AK13 gives RbAgC2 in P42/mmc, tetragonal an average electron effective mass of 0.58 m₀.
vdW-DF2 predicts that MnCo2Sn in P4/mmm, tetragonal has a near-Fermi-level density of states (DOS, window half-width ≈ 0.4 eV) of 0.726 states/eV per atom, a spin polarization around the Fermi energy of 14.79 % and a maximum local spin moment of 3.204 μB. In the lab, MnCo2Sn (L2_1, Fm-3m) shows an ordered moment of 4 μB (for Mn).
HSE06 hybrid DFT predicts that B2 MgY in Pm-3m, cubic has a volume of 27.8 Å³ per atom. Experimentally, it has a volume of 27.20 Å³/atom (diffraction).
DFT (PBEsol) predicts that ZrTiIr6 in R-3m, rhombohedral (superlattice period 2 + 2) has a calculated band gap of 0.00 eV.
DFT (PBEsol) predicts that LuHfMnNi2 in Pmmm, orthorhombic (superlattice period 1 + 1) has a formation energy from the elements of -0.27 eV/atom.
r2SCAN meta-GGA gives LiCu2Pd2In in Imm2, orthorhombic (superlattice period 1 + 1) a near-Fermi-level density of states (DOS, window half-width ≈ 0.4 eV) of 0.291 states/eV per atom.
HSE12s gives phi-AgIn2 a near-Fermi-level density of states (DOS, window half-width ≈ 0.4 eV) of 0.349 states/eV per atom.
HSE06 hybrid DFT predicts that HfTaS2Se2 in Cm, monoclinic has a calculated band gap of 0.00 eV.
HSE06+D3(BJ) gives Bi4TeSeS in R-3m, rhombohedral (superlattice period 2 + 2) a formation energy from the elements of -0.28 eV/atom.
r2SCAN meta-GGA gives BaSrIn2Sn2H2 in Pc, monoclinic (superlattice period 2 + 2) a formation energy from the elements of -0.54 eV/atom.
TASK gives ScGaN2 in Pmc21, orthorhombic (remark: doubtful) a mh* (harmonic average over directions) of 2.870 m₀.
vdW-DF-cx gives GeSe2 (germanium(IV) selenide) in P21/c, monoclinic (remark: doubtful: it includes the strain energy of another functional's geometry) a formation energy from the elements of -0.19 eV/atom. In the lab, GeSe2 (phase not stated) shows a formation enthalpy of -90 kJ/mol (298 K).
HSE06 hybrid DFT predicts that Ba2MoWO8 in P2/c (2 + 2 superlattice) has a calculated density of 5.585 g cm⁻³, an average nearest-neighbor distance of 1.936 angstrom, an a-axis lattice constant of 5.641 angstrom, a b of 12.76 angstrom, a lattice parameter c of 5.640 angstrom and a conventional-cell β of 90.01 °.
vdW-DF-cx gives Ga2TeS in P63mc (remark: doubtful: it includes the strain energy of another functional's geometry) a formation energy from the elements of -0.46 eV/atom.
MACE-MPA-0 (machine-learned potential) gives HfNbCr4 in F-43m a polycrystalline longitudinal sound velocity of 5.677 km/s, a S-wave velocity of the polycrystalline material of 2.754 km/s and a Debye temperature derived from elastic moduli of 377.3 K.
DFT-LDA gives Ba2TaNbO6 in P4/mmm, tetragonal (superlattice period 1 + 1) a near-Fermi-level density of states (DOS, window half-width ≈ 0.4 eV) of 0.248 states/eV per atom.
r2SCAN meta-GGA predicts that Y2Si3Ge3 in C2/m, monoclinic (superlattice period 2 + 2) has a calculated density of 5.017 g cm⁻³, an average nearest-neighbor distance of 2.537 angstrom, an a-axis lattice constant of 21.06 angstrom, a b of 3.944 angstrom, a lattice parameter c of 7.651 angstrom and a conventional-cell β of 90.02 °.
SevenNet-0 (machine-learned potential) gives MnFePt2Ni4 in P-4m2, tetragonal (superlattice period 1 + 1) a Voigt–Reuss–Hill shear modulus of 32.72 GPa, an isotropic Young's modulus in the Voigt–Reuss–Hill (VRH) scheme of 91.33 GPa and an isotropic Poisson ratio (VRH) of 0.396.
mBEEF predicts that TiMoS2Se2 in P3m1, trigonal (remark: doubtful: it includes the strain energy of another functional's geometry) has a formation energy from the elements of -0.91 eV/atom.
MACE-MPA-0 (machine-learned potential) gives TaAu3Zn2 in P4/mmm a volume of 16.5 Å³ per atom.
DFT (PBEsol) predicts that UCo2Pt2Sn in Imm2, orthorhombic (superlattice period 1 + 1) (remark: doubtful) has a formation energy from the elements of -0.33 eV/atom.
PBE0 gives CsRb3Pt2Sb4 in Amm2 a calculated band gap of 1.90 eV.
r2SCAN meta-GGA predicts that Ta2NbW3 in R-3m, rhombohedral has a formation energy from the elements of 0.06 eV/atom.
r2SCAN meta-GGA gives Ba2Sr2Pt2AuZn in P3m1, trigonal (superlattice period 4 + 4) a calculated density of 6.191 g cm⁻³, an average nearest-neighbor distance of 2.977 angstrom, an a-axis lattice constant of 4.595 angstrom, a lattice parameter c of 32.34 angstrom, a mean Ba–neighbor distance (6 nearest neighbors) of 3.350 angstrom and a mean Sr–neighbor distance (6 nearest neighbors) of 3.255 angstrom.